At the DFT-HSE06 level, a two-dimensional (2D) nanosheet of BiScSb2Se2Te4 shows a valence band maximum below the vacuum level of 5.59 eV.

At the DFT-PBE level, Al-site Hg (Hg(Al)) in AlIn2As3 (Cm) (1 in 5) (remark: doubtful: it includes the strain energy of another functional's geometry) shows a substitution energy E_sub of 1.73 eV.

At the HSE06@PBE level, GaAl3O6 (R3) shows a theoretical maximum gap around the Fermi energy of 6.664 eV and a theoretical energy gap between occupied and unoccupied states of 6.664 eV. In experiments on GaAl3O6 (alloy, R-3c), the band gap is 7.88 eV (film, XPS energy-loss onset).

According to PBE+D3(BJ), a two-dimensional (2D) nanosheet of MoSTe (P63mc) (2 layers) has a WF of 3.27 eV.

According to MACE-MPA-0 (machine-learned potential), a neutral missing Y atom (v(Y)) in InScYN3 (P3m1) (24-atom cell, from the pure elements) has an E_form of 6.19 eV.

According to DFT-r2SCAN, the (11-20) surface of HfSiC2 (R3m) (8.2 Å film) has an E_vac − E_CBM of 2.89 eV.

At the DFT-PBE level, rock-salt yttrium nitride (Fm-3m) shows a lattice parameter along the a axis of 4.905 Å, a crystal density of 5.793 g/cm³, an avg. NN distance rNN of 2.452 Å and a minimum atomic pair distance r_min of 2.452 Å. In the lab, YN (Fm-3m) shows a = 4.877 Å (NaCl type, 296 K) and a density of 5.9 g/cm³ (cubic, theoretical (fully dense) density).

According to r2SCAN+D3(BJ)-ATM, a two-dimensional (2D) nanosheet of SbRhS4 has an E_vac − E_CBM of 5.56 eV.

At the DFT (LDA) level, S-site Cl (Cl(S)) (next to 3 Mo) in MoWS2Te2 (P3m1) (1 in 8) shows a theoretical maximum gap around the Fermi energy of 0.228 eV and a theoretical energy gap between occupied and unoccupied states of 0.000 eV.

At the DFT-PBEsol level, GaInS3 (R3c) shows an elastic tensor component C13 of 54.05 GPa, an elastic tensor component C33 of 127.5 GPa and an elastic tensor component C44 of 17.99 GPa.

According to DFT (LDA), the (11-20) surface of MgHgTe2 (R3m) (6.9 Å film) (remark: doubtful: it includes the strain energy of another functional's geometry) has a γ_surf of 0.36 J/m2.

According to DFT-PBE, a neutral missing In atom (v(In)) in In3GaN4 (P-43m) (32-atom cell, from the pure elements) has an E_form of 5.70 eV.

According to PBE+D3, Ge (germanium) has an atomic volume of 23.7 Å3/atom. Measurements on it find a volume of 22.64 Å³/atom (298 K, diffraction).

According to DFT-HSE06, Sn2Ge2SSe3 (Pm) has a theoretical smallest direct gap of 1.554 eV.

According to PBE+D4, the (11-20) surface of AuNaTe (P63/mmc) (4.7 Å film) has a valence band maximum below the vacuum level of 3.50 eV.

At the GW (G0W0@PBE) level, InP (indium phosphide) shows a theoretical band gap Eg of 1.02 eV. Experiment gives InP (F-43m) a band gap of 1.35 eV (300 K).

At the PBE+D3(BJ) level, the (0001) surface of β-tin nitride (8.6 Å film) shows a valence band maximum below the vacuum level of 5.72 eV. Experiment gives Sn3N4 (Fd-3m) an ionisation energy of 5.9 eV (film).

At the DFT-PBEsol level, neutral Cu in an interstitial position (Cu(i)) in monoclinic indium tantalate (24-atom cell, from the pure elements) (remark: doubtful: it includes the strain energy of another functional's geometry) shows an E_form of 3.72 eV.

At the PBE+D3(BJ) level, the (0001) surface of In2Li (P-3m1) (7.2 Å film) (remark: doubtful: it includes the strain energy of another functional's geometry) shows a γ_surf of 0.80 J/m2.

According to LAK, the (010) surface of CaMgF4 (Cmmm) (14.3 Å film) has a valence band maximum below the vacuum level of 8.79 eV.

According to SevenNet-0 (machine-learned potential), Ga2InScO6 (R3) has an atomic volume of 11.3 Å3/atom.

At the DFT-PBE level, the (11-20) surface of delafossite CoPdO2 (R-3m) (4.2 Å film) (remark: doubtful: it includes the strain energy of another functional's geometry) shows a γ_surf of 1.49 J/m2.

At the DFT-PBE level, CuZn2CdMg2O6 (Cm) shows a largest single-site spin moment (m_max) of 0.583 Bohr magnetons and a ΔH_mix relative to Mg2CdZn3O6 (Cm) and Mg2CdCu3O6 (Cm) of 12.34 meV per atom.

According to HSEsol, Bi substituting for Cd in CdZnTe2 (P3m1) (1 in 9) (remark: doubtful) has a total magnetic moment per cell of 0.999 Bohr magnetons.